First-principles data

Compound, Space group, Case, lab value, Functional, Mean atomic volume [Å^3/atom]
LiZnIn3Bi4, "P-43m, no. 215", -, -, r²SCAN+rVV10, 32.4
rutile-type RuO2, -, spin polarisation off, RuO2 (P42/mnm): volume = 10.46 Å³/atom (diffraction), r²SCAN, 10.4
InZrSbO6, "P21, no. 4", -, -, r²SCAN+rVV10, 12.2
Nd2MgSnO6, "P21/c, no. 14", -, -, r²SCAN, 12.7
dmitryivanovite (CaAl2O4), -, -, volume = 12.73 Å³/atom (diffraction), r²SCAN, 12.5
Mo2Mn3Ge, "P63/mmc, no. 194", -, -, r²SCAN, 13.4
MgReN3, C2/c, -, -, r²SCAN, 13.4
ordered PrB2O4I0.5Cl0.5, "P1, no. 1", -, -, r²SCAN+rVV10, 14.2
Cu2Ni3S4, "P-43m, no. 215", -, -, r²SCAN+rVV10, 15.4
Cu3VO5, "P4/nmm, no. 129", -, -, r²SCAN+U, 13.2
Ag2InGe, Pmma, -, -, r²SCAN, 20.4
NbAuSn2, "Imma, no. 74", -, -, r²SCAN, 21.9
LaAl, "Cmcm, no. 63", -, -, r²SCAN, 29.9
KSrV2O5F, P4/mmm, -, -, r²SCAN, 11.5
Zr2As2Te, "P21/m, no. 11", -, -, r²SCAN+rVV10, 23.0
Mo2O5, "Pc, no. 7", -, -, r²SCAN+U, 17.6